Benchmark for K5Tl(CO3)Se3 (P-1)

Volume. Calculations give 24.1 Å³/atom with r²SCAN. Experiment gives 23.50 Å³/atom (100 K, diffraction).